Simulation summary

## wurtzite cadmium(II) telluride (space group P6_3mc, no. 186)
DFT-PBEsol results
atomic volume: 33.9 Å³/atom
measured: CdTe (F-43m): volume 34.01 Å³/atom (diffraction)

## PtNi2 (space group C2/m)
MACE-MPA-0 (machine-learned potential) results
atomic volume: 12.6 Å³/atom

## Ni6ZrSi6 (space group P6/mmm, no. 191)
DFT-PBEsol results
atomic volume: 12.0 Å³/atom

## VTiTa4O12 (space group Cm, no. 8)
DFT-r2SCAN results
atomic volume: 11.6 Å³/atom

## Ti4SiN2 (space group Cmcm, no. 63)
HSEsol results
atomic volume: 11.7 Å³/atom

## Ta3Mo2Fe (space group P4/mmm)
PET-OMat-S (machine-learned potential) results
atomic volume: 16.1 Å³/atom

## RbSc5Se8 (space group C2/m)
DFT-PBEsol results
atomic volume: 24.9 Å³/atom

## Zn2Cd3Se2Te3 (space group R3m, no. 160)
DFT-HSE06 results
atomic volume: 30.2 Å³/atom

## GaNi4Zr2Sb (space group P-3m1, no. 164)
DFT-r2SCAN results
atomic volume: 15.1 Å³/atom

## PtRu3W2 (space group P1, no. 1)
r²SCAN+rVV10 results
atomic volume: 14.5 Å³/atom

## AgLa2Si (space group P2_1/m, no. 11)
DFT-PBEsol results
atomic volume: 26.3 Å³/atom

## GaAl5Cu2La2 (space group Amm2, no. 38)
DFT-r2SCAN results
atomic volume: 19.4 Å³/atom

## HgRh3PdLa (space group R3m, no. 160)
DFT-PBEsol results
atomic volume: 17.6 Å³/atom

## NiW2P3 (space group C2/m, no. 12)
PET-OMat-S (machine-learned potential) results
atomic volume: 14.2 Å³/atom

## Au3Ag3O4 (space group R-3m, no. 166)
DFT-r2SCAN results
atomic volume: 16.6 Å³/atom

## Al8Pt5Ru3 (space group Pm-3m, no. 221)
PET-OMat-S (machine-learned potential) results
atomic volume: 14.1 Å³/atom

## Ta2O5 (space group C2/m)
AM05 results
remark: doubtful: it relaxed to a cell whose proportions differ from the given one's by over 8%
atomic volume: 17.0 Å³/atom
measured: Ta2O5 (Pmmm): volume 12.73 Å³/atom (diffraction)

## AlGaAu2Ca (space group P4/nmm, no. 129)
DFT-r2SCAN results
atomic volume: 20.2 Å³/atom

## Cu6Ni (space group C2/m, no. 12)
MEAM (force field) results
atomic volume: 11.7 Å³/atom

## Hg4Zn4TeSSe6 (space group Pm, no. 6)
Stillinger-Weber (force field) results
atomic volume: 25.6 Å³/atom

## Ti2NbVPt12 (space group I4/mmm)
DFT-r2SCAN results
atomic volume: 15.2 Å³/atom

## Y10FeNiTe8 (space group P4/m)
DFT-r2SCAN results
atomic volume: 28.6 Å³/atom

## CsGaH2 (space group P21/m)
DFT-r2SCAN results
atomic volume: 22.6 Å³/atom

## Mn2ErSi2 (space group I4/mmm, no. 139)
PET-OMat-S (machine-learned potential) results
atomic volume: 15.4 Å³/atom

## SnTiBa2O6 (space group P4/mmm, no. 123)
PBEsol+U results
atomic volume: 13.4 Å³/atom

## rock-salt magnesium selenide (space group Fm-3m, no. 225)
MACE-MPA-0+D3(BJ) (machine-learned potential) results
atomic volume: 19.9 Å³/atom

## Ta2Mo4BC3 (space group Amm2)
DFT-r2SCAN results
atomic volume: 11.5 Å³/atom

## Ag3ClF5 (space group Imm2, no. 44)
rev-vdW-DF2 results
atomic volume: 16.4 Å³/atom

## CuPt8 (space group I4/mmm, no. 139)
EAM (force field) results
atomic volume: 14.5 Å³/atom

## chalcopyrite ZnSiP2 (space group I-42d)
mBEEF results
atomic volume: 18.9 Å³/atom

## MoZrHfSi2 (space group Cmmm, no. 65)
r²SCAN+SOC results
atomic volume: 16.8 Å³/atom

## ZnMgGe2P4 (space group I-4, no. 82)
DFT-HSE06 results
atomic volume: 21.0 Å³/atom